Simulation summary

DFT-PBE predicts that HfZrO4 (space group P-4m2) (at 4 GPa) (remark: without LO-TO splitting) has a highest phonon wavenumber at q = 0 (without LO–TO splitting) of 653 cm^-1. WC predicts that tetragonal HfZrSi2O8 (space group I-4m2) (under an applied pressure of 5 GPa) has a V/N of 10.6 Å3/atom. DFT-r2SCAN predicts that monoclinic Sr2AlTaTe6 (space group C2/m) (remark: doubtful) has a density of states within about 0.2 eV of the Fermi energy of 0.186 states/eV per atom. Experiment gives unstrained Fe0.5Ni0.5 (alloy, Fm-3m) an ordered moment of 2.54 μB (single crystal, for Fe, 300 K, disordered, neutron scattering). DFT (LDA) gives L10 FeNi (-3% [110] uniaxial strain, lateral dimensions fixed) a density of states within about 0.2 eV of the Fermi energy of 0.867 states/eV per atom, an average vF of 3.432 10⁵ m/s, an electron spin polarization in an energy window around EF of 1.82 %, a largest atomic spin magnetic moment of 2.233 μB, a ΔE vs. the undeformed cell of 10.11 meV/atom and a uniaxial stress (tension positive) of -10.27 GPa. DFT-HSE06 gives trigonal HfAsI (space group P3m1) ((0001)-plane biaxial strain: -1%) a theoretical lowest direct bandgap of 2.542 eV. PBE+D3(BJ) predicts that trigonal aluminium telluride (space group P-3m1) (under uniaxial strain of +1.2% in the [11-20] direction) has a mean transverse strain ε_trans of -0.410 %. Measurements on unstrained ZnO (zinc blende, F-43m) find a band gap of 3.27 eV. GW (G0W0 from PBE) predicts that B3 zinc(II) oxide ((110)-plane biaxial strain: -4.5%) has a theoretical lowest direct bandgap of 1.684 eV. rev-vdW-DF2 predicts that monoclinic BiMnS3 (space group C2/m) ((010)-plane biaxial strain: +2.25%) (remark: doubtful) has a hole effective mass (harmonic mean over directions) of 0.972 mₑ. revTPSS gives MgSiPAs (space group R3m) (remark: doubtful: it includes the strain energy of another functional's geometry) an enthalpy of formation of -0.13 eV/atom. In the lab, GaN (P63mc) shows a volume of 11.52 Å³/atom (diffraction). WC gives rock-salt gallium(III) nitride (space group Fm-3m) a V/N of 9.5 Å3/atom. Experimentally, Sb2Se3 (phase not stated) has a smallest direct gap of 1.17 eV (polycrystal, stoichiometric). r²SCANh gives monoclinic antimony(III) selenide (space group C2/m) a theoretical lowest direct bandgap of 1.280 eV. PBE0@PBE gives orthorhombic HfWO5 (space group Pmn21) ((010)-plane biaxial strain: +1%) a theoretical lowest direct bandgap of 3.046 eV. DFT-PBEsol predicts that monoclinic TiNbMoSi6 (space group P2) ((001)-plane biaxial strain: +0.75%) has a V/N of 14.0 Å3/atom. PET-OMAD-S (machine-learned potential) gives monoclinic HfTi3N4 (space group C2/m) a V/N of 9.9 Å3/atom. PET-MAD-S 1.6 (machine-learned potential) gives AuAg3 (space group Cmmm) an enthalpy of formation of -0.04 eV/atom. CHGNet 0.3.0+D3(BJ) (machine-learned potential) gives orthorhombic GaAl2N3 (space group Immm) (under uniaxial strain of +0.8% in the [100] direction) a ΔE vs. the undeformed cell of 0.514 meV/atom and a uniaxial stress (tension positive) of 2.147 GPa. r²SCAN+rVV10 predicts that a free-standing 2D crystal of VFeCl6 has a largest atomic spin magnetic moment of 3.912 μB. RPBE gives trigonal InGaAsSb (space group P3m1) ((10-10)-plane biaxial strain: +1.6%) a density of states within about 0.2 eV of the Fermi energy of 0.091 states/eV per atom. DFT (LDA) gives Ti2CuAl (space group P4/mmm) a density of states within about 0.2 eV of the Fermi energy of 1.006 states/eV per atom. DFT-PBEsol predicts that tetragonal MgAg2SiTe4 (space group I-4) has a V/N of 30.4 Å3/atom. DFT-PBEsol predicts that Cs2BiSbO4 (space group P1) has a relative energy vs. the C2 ordering with 100% heteroatomic pairs of 1.171 meV/atom. PBE+D3(BJ) predicts that trigonal HfSSe (space group P3m1) (remark: doubtful) has a V/N of 23.0 Å3/atom. PBEsol+D3 gives orthorhombic potassium nitrite (space group Imm2) (remark: without LO-TO splitting) a highest phonon wavenumber at q = 0 (without LO–TO splitting) of 1312 cm^-1. PET-OMat-S (machine-learned potential) gives 2H-gallium antimonide a V/N of 30.0 Å3/atom. PET-MAD-S 1.6 (machine-learned potential) predicts that tetragonal Ag2B (space group P42/mnm) has a Hill-averaged shear modulus GH of 11.37 GPa and an E_VRH of 32.43 GPa. DFT-PBEsol predicts that tetragonal AlSr2VO6 (space group P4/mmm) has a density of states within about 0.2 eV of the Fermi energy of 0.085 states/eV per atom. optB88-vdW predicts that tetragonal Hf3NbO8 (space group P-4m2) has a density of states within about 0.4 eV of the Fermi energy of 0.259 states/eV per atom. DFT-HSE06 predicts that a sheet of SnSe has a theoretical band gap of 2.92 eV. vdW-DF2 predicts that rhombohedral In5Cl9 (space group R-3c) (remark: doubtful) has a hole effective mass (harmonic mean over directions) of 3.060 mₑ. DFT-PBEsol gives Cd2SSe (space group R3m) (+2% biaxial strain in the (0001) plane) a V/N of 26.8 Å3/atom. PET-MAD-S 1.6 (machine-learned potential) gives trigonal Zn2STe (space group P3m1) a V/N of 24.0 Å3/atom. GLLB-SC gives CO2 (space group P3221) (at 10 GPa) a me* of 1.22 mₑ.